Calculated properties

Experimentally, unstrained Cs3Bi2Br9 (layered vacancy-ordered perovskite, P-3m1) has an optical gap of 2.46 eV (powder, UV-vis reflectance).
Q: What does GW (G0W0 from r²SCAN) give for trigonal Cs₃Bi₂Br₉ (cesium bismuth bromide) (#164) (+3% (0001) biaxial strain, out-of-plane dimension fixed)?
A: The calculated E_gap is 4.33 eV.

Q: What does HSE12s give for V2Pd (Fmmm) (remark: without LO-TO splitting)?
A: The maximum zone-center phonon frequency (no LO-TO splitting) is 324 cm⁻¹.